First-principles data

formula	symmetry	system	theory	remark	result	measured
Sn<sub>6</sub>SiO<sub>8</sub>	F-43m, cubic	-	HISS	-	lowest zone-centre optic mode frequency (negative when imaginary) -106.5 cm-1	-
Ga<sub>2</sub>AgLiS<sub>4</sub>	I-42m, tetragonal	-	DFT (r2SCAN)	-	atomic volume 20.6 Å^3/atom	-
Zn<sub>2</sub>Li<sub>2</sub>Na<sub>2</sub>Se<sub>3</sub>S	Cm, monoclinic	-	DFT-PBEsol	-	incompressibility 37 GPa	-
Al<sub>2</sub>Rh<sub>6</sub>B	Fm-3m, cubic	-	PET-MAD-S 1.6 (machine-learned potential)	without LO-TO splitting	highest optical phonon frequency at Γ 714 cm-1	-
Y<sub>4</sub>AsP<sub>2</sub>Te	Cmmm, orthorhombic	using the Sc<sub>4</sub>AsP<sub>2</sub>Te cell parameters	MS0	-	N(E) within ~0.2 eV of E<sub>F</sub> 0.173 states/eV per atom	-
Li<sub>3</sub>H<sub>3</sub>I<sub>2</sub>ClBr<sub>3</sub>	Cm, monoclinic	+0.5% biaxial strain parallel to (001)	DFT-PBEsol	-	static dielectric constant κ 6.2	-
AlGa<sub>3</sub>P<sub>3</sub>Sb	R3m, rhombohedral	-	GAM	doubtful: the gap is so narrow that the bands may be crossed or inverted	computed band gap E<sub>g</sub> 0.14 eV	-
PtSn<sub>2</sub>S<sub>4</sub>Se<sub>2</sub>	C2/m, monoclinic	-0.5% biaxial strain parallel to (100)	r2SCAN+D3(BJ)	-	maximum first-shell S–neighbour separation r<sub>max</sub> 2.588 angstrom; (100) out-of-plane strain 0.690 %	-
ordered Sn<sub>0.25</sub>Si<sub>0.75</sub>	Imm2, orthorhombic	uniaxial strain ∥ [001]: -1.6%	CHGNet 0.3.0 (machine-learned potential)	without LO-TO splitting	highest optical phonon frequency at Γ 331 cm-1	-
ScAlO3	Pmn21	-	DFT-PBEsol	doubtful	harmonic average of the effective mass of holes over crystal directions 2.433 m_0	-
CuSr<sub>2</sub>O<sub>2</sub>Cl	R-3m, rhombohedral	-	PET-OMAD-S (machine-learned potential)	-	atomic volume 20.7 Å^3/atom	CuSr2O2Cl (P3121): volume 21.34 Å³/atom (diffraction)
ScAlN2	I41/amd	at 8 GPa	DFT (r2SCAN)	-	computed band gap E<sub>g</sub> 1.31 eV	-